Computed values

compound  symmetry  case  theory  result  lab value
half-Heusler TiNiSb  -  -  WC  average DOS within approximately ±0.2 eV of the Fermi level 1.206 states/eV per atom; mean Fermi speed 2.318 10⁵ m/s  -
Zr2TaC3  I4/mmm  -  optB88-vdW  average DOS within approximately ±0.2 eV of the Fermi level 0.234 states/eV per atom  -
HfNbC2  #164  at the lattice parameters of TaNbC2  PBE  average DOS within approximately ±0.2 eV of the Fermi level 0.322 states/eV per atom; mean Fermi speed 5.384 10⁵ m/s  -
γ-TiAl  -  -  PBE  average DOS within approximately ±0.2 eV of the Fermi level 0.896 states/eV per atom; mean Fermi speed 3.702 10⁵ m/s  -
B2 LiMg  -  -  r²SCAN  average DOS within approximately ±0.2 eV of the Fermi level 0.389 states/eV per atom; direction-averaged Drude plasma frequency 7.282 eV; ρ × λ (directional average) 9.774 10⁻¹⁶ Ω m²  -
Ir  -  under an applied pressure of 5 GPa  rev-vdW-DF2  average DOS within approximately ±0.2 eV of the Fermi level 0.925 states/eV per atom; mean Fermi speed 7.822 10⁵ m/s; direction-averaged Drude plasma frequency 10.61 eV; ρ × λ (directional average) 3.688 10⁻¹⁶ Ω m²  Ir (Fm-3m): product of resistivity and mean free path 3.8 10⁻¹⁶ Ω m² (film, 295 K, by Fuchs' model, Fuchs-Sondheimer fit of resistivity against thickness)
fluorite-type AuGa2  -  +3% uniaxial deformation along [001]  r²SCAN  average DOS within approximately ±0.2 eV of the Fermi level 0.294 states/eV per atom; mean Fermi speed 11.46 10⁵ m/s; direction-averaged Drude plasma frequency 7.787 eV; ω_p (basal plane) 7.629 eV; c-axis unscreened plasma energy 8.094 eV; ρ × λ (directional average) 10.38 10⁻¹⁶ Ω m²  -
ZrW2  Fd-3m  -0.5% biaxial strain in the (110) plane  PBEsol  average DOS within approximately ±0.2 eV of the Fermi level 0.461 states/eV per atom; direction-averaged Drude plasma frequency 4.737 eV; ρ × λ (directional average) 14.19 10⁻¹⁶ Ω m²; strain energy E_s 1.020 meV atom⁻¹; half-trace of the in-plane stress tensor (compression negative) -1.815 GPa  -
Ti2CSn MAX phase  -  -  r²SCAN  average DOS within approximately ±0.2 eV of the Fermi level 0.429 states/eV per atom  -
silver subfluoride (Ag2F)  P-3m1  +2% uniaxial strain along [1-100]  PBE  average DOS within approximately ±0.2 eV of the Fermi level 0.122 states/eV per atom  -
ordered Zr0.75Hf0.25N  #65  at the lattice parameters of Zr3TiN4  PBEsol  average DOS within approximately ±0.2 eV of the Fermi level 0.317 states/eV per atom  -
alpha-Sn  -  +2% axial strain along [111] at fixed cross-section  PBEsol  average DOS within approximately ±0.2 eV of the Fermi level 0.082 states/eV per atom; strain energy E_s 2.957 meV atom⁻¹; uniaxial tensile stress (negative in compression) 1.385 GPa  -